First-principles data

RhCu3 in Cmme
functional: DFT (PBEsol)
density: 9.968 g/cm³
mean distance to the nearest neighbour: 2.473 Å
lattice constant a: 2.652 Å
lattice constant b: 4.338 Å
lattice constant c: 17.00 Å
mean distance from the Rh site to its 14 nearest neighbours: 2.743 Å

CaF2-type nickel disilicide
functional: DFT (PBEsol)
density: 4.875 g/cm³
mean distance to the nearest neighbour: 2.334 Å
lattice constant a: 5.389 Å
mean distance from the Ni site to its 8 nearest neighbours: 2.334 Å
measured: density = 4.89 g/cm³ (cubic), a = 5.406 Å (cubic Fm-3m, diffraction)

Al2 Cu1 Ti2 in R3m
functional: DFT (PBEsol)
density: 4.576 g/cm³
mean distance to the nearest neighbour: 2.687 Å
lattice constant a: 2.857 Å
lattice constant c: 32.84 Å
mean distance from the Ti site to its 12 nearest neighbours: 2.811 Å

In2 N1 Sb1 in P3m1
functional: DFT (r2SCAN)
density: 6.327 g/cm³
mean distance to the nearest neighbour: 2.325 Å
lattice constant a: 3.393 Å
lattice constant c: 9.618 Å
mean distance from the N site to its 4 nearest neighbours: 2.142 Å

InGaSe2 in P4/ncc
functional: rev-vdW-DF2
density: 5.488 g/cm³
mean distance to the nearest neighbour: 2.604 Å
lattice constant a: 8.184 Å
lattice constant c: 6.189 Å
shortest distance from Ga to another atom: 2.445 Å

rock-salt HfC in Fm-3m
functional: DFT (LDA)
density: 13.18 g/cm³
mean distance to the nearest neighbour: 2.290 Å
lattice constant a: 4.579 Å
mean distance from the Hf site to its 6 nearest neighbours: 2.290 Å
measured: density = 12.3 g/cm³ (rocksalt, 298 K), a = 4.65 Å (fcc)

Ta1 W1 in Cmmm
functional: DFT (PBE)
density: 17.77 g/cm³
mean distance to the nearest neighbour: 2.796 Å
lattice constant a: 3.240 Å
lattice constant b: 4.616 Å
lattice constant c: 4.558 Å
mean distance from the Ta site to its 8 nearest neighbours: 2.808 Å

Bi2 Ge2 S1 Te4 in Cm
functional: DFT (r2SCAN)
density: 6.187 g/cm³
mean distance to the nearest neighbour: 2.728 Å
lattice constant a: 13.96 Å
lattice constant b: 6.084 Å
lattice constant c: 9.725 Å
β of the conventional cell: 134.1 °

NaLaS2 in R-3m
functional: DFT (PBEsol)
density: 3.781 g/cm³
mean distance to the nearest neighbour: 2.893 Å
lattice constant a: 4.188 Å
lattice constant c: 19.61 Å
mean distance from the La site to its 6 nearest neighbours: 2.866 Å

C3 Pb2 Si3 Sn2 in P3m1
functional: rev-vdW-DF2
density: 6.831 g/cm³
mean distance to the nearest neighbour: 2.187 Å
lattice constant a: 3.242 Å
lattice constant c: 20.62 Å
mean distance from the Pb site to its first shell of neighbours: 3.094 Å

InS in R3m
functional: PBE+D3(BJ)
density: 4.659 g/cm³
mean distance to the nearest neighbour: 2.533 Å
lattice constant a: 3.879 Å
lattice constant c: 24.10 Å
mean distance from the S site to its 3 nearest neighbours: 2.533 Å
measured: InS (Pnnm): density = 5.18 g/cm³

Ge1 S8 Sb4 Sn1 in Cm
functional: DFT (PBE)
density: 4.209 g/cm³
mean distance to the nearest neighbour: 2.524 Å
lattice constant a: 12.54 Å
lattice constant b: 5.554 Å
lattice constant c: 11.46 Å
β of the conventional cell: 112.5 °